{"compound": "Ta3In", "space_group": "No. 123", "system": "(100)-plane biaxial strain: -1.2%", "method": "PET-MAD-S 1.6 (machine-learned potential)", "mean atomic volume [Å3/atom]": 18.5}
{"compound": "CaCu2Sn2", "space_group": "C2/m", "method": "OFR2", "mean atomic volume [Å3/atom]": 20.7}
{"compound": "MgNb2Rh3", "space_group": "No. 123", "method": "PBEsol", "mean atomic volume [Å3/atom]": 15.2}
{"compound": "ScCu4Ga", "space_group": "No. 216", "method": "TM", "mean atomic volume [Å3/atom]": 13.4}
{"compound": "LiNbIrTl", "space_group": "No. 216", "method": "LDA", "mean atomic volume [Å3/atom]": 15.6}
{"compound": "V10InGa", "space_group": "C2/m", "method": "PBEsol", "mean atomic volume [Å3/atom]": 13.6}
{"compound": "Be4SO3", "space_group": "P-43m", "method": "SevenNet-l3i5+D3(BJ) (machine-learned potential)", "mean atomic volume [Å3/atom]": 8.0}
{"compound": "Al3NP2", "space_group": "No. 156", "system": "(0001)-plane biaxial strain: -1%", "method": "r2SCAN", "mean atomic volume [Å3/atom]": 16.6}
{"compound": "MgZn3S2Te2", "space_group": "No. 5", "system": "under uniaxial strain of -1.6% in the [100] direction", "method": "PBEsol", "mean atomic volume [Å3/atom]": 24.1}
{"compound": "Pt3S", "space_group": "No. 63", "method": "HSE06", "mean atomic volume [Å3/atom]": 16.1}
{"compound": "Al2SiSe", "space_group": "No. 122", "method": "LDA", "mean atomic volume [Å3/atom]": 22.9}
{"compound": "BiSI", "space_group": "P3m1", "method": "PET-OMat-S+D3(BJ) (machine-learned potential)", "mean atomic volume [Å3/atom]": 31.8, "experiment": "BiSI (Pnma): volume 29.62 Å³/atom (diffraction)"}
{"compound": "K2AcAlSe4", "space_group": "P2/m", "method": "MACE-MPA-0 (machine-learned potential)", "mean atomic volume [Å3/atom]": 30.1}
{"compound": "La2PSb", "space_group": "No. 166", "method": "HSE06", "mean atomic volume [Å3/atom]": 31.0}
{"compound": "rock-salt PbSe", "space_group": "Fm-3m", "system": "at 2 GPa", "method": "rVV10", "mean atomic volume [Å3/atom]": 29.4, "experiment": "PbSe (Fm-3m) at ambient pressure: volume 28.45 Å³/atom (120 K, diffraction)"}
{"compound": "Mg4RhAu", "space_group": "No. 123", "method": "LDA", "mean atomic volume [Å3/atom]": 17.0}
{"compound": "BaZrWO6", "space_group": "P312", "method": "r2SCAN", "mean atomic volume [Å3/atom]": 15.9}
{"compound": "Ta2VC", "space_group": "No. 194", "method": "r2SCAN", "mean atomic volume [Å3/atom]": 14.1}
{"compound": "Ni2CuAl", "space_group": "No. 119", "method": "r2SCAN+rVV10", "mean atomic volume [Å3/atom]": 11.2}
{"compound": "C4SiGe3", "space_group": "R3m", "method": "r2SCAN", "mean atomic volume [Å3/atom]": 13.0}
{"compound": "LiBiTi2O6", "space_group": "No. 99", "method": "SevenNet-0 (machine-learned potential)", "mean atomic volume [Å3/atom]": 13.4}
{"compound": "MgPb4Se2S3", "space_group": "Imm2", "method": "PET-MAD-S 1.6 (machine-learned potential)", "mean atomic volume [Å3/atom]": 26.2}
{"compound": "erbium oxyfluoride", "space_group": "No. 129", "method": "MACE-MPA-0 (machine-learned potential)", "mean atomic volume [Å3/atom]": 11.5}
{"compound": "Si2SO3", "space_group": "C2", "method": "r2SCAN", "mean atomic volume [Å3/atom]": 16.6}
{"compound": "AgCuAl2Te4", "space_group": "No. 82", "method": "PBEsol", "mean atomic volume [Å3/atom]": 28.3}
{"compound": "NbTa", "space_group": "No. 65", "method": "HSE06", "mean atomic volume [Å3/atom]": 17.9}
{"compound": "SiC2N4", "space_group": "Pn-3m", "system": "at 1 GPa", "method": "r2SCAN+D4", "mean atomic volume [Å3/atom]": 20.7}
{"compound": "Li2ZnGeS4", "space_group": "I-42m", "method": "r2SCAN", "mean atomic volume [Å3/atom]": 19.7, "experiment": "Li2ZnGeS4 (Pc): volume 19.84 Å³/atom (296 K, diffraction)"}
{"compound": "La2Zn2AlGa", "space_group": "No. 8", "method": "r2SCAN+SOC", "mean atomic volume [Å3/atom]": 22.7}
{"compound": "zinc-blende cobalt mononitride", "system": "under 12 GPa", "method": "MACE-MPA-0 (machine-learned potential)", "mean atomic volume [Å3/atom]": 8.8}
{"compound": "NaAlHf2O6", "space_group": "No. 146", "method": "MACE-MPA-0+D3(BJ) (machine-learned potential)", "mean atomic volume [Å3/atom]": 11.5}
{"compound": "TiNbMoZn", "space_group": "No. 99", "system": "under uniaxial strain of -2% in the [001] direction", "method": "PBEsol", "mean atomic volume [Å3/atom]": 15.5}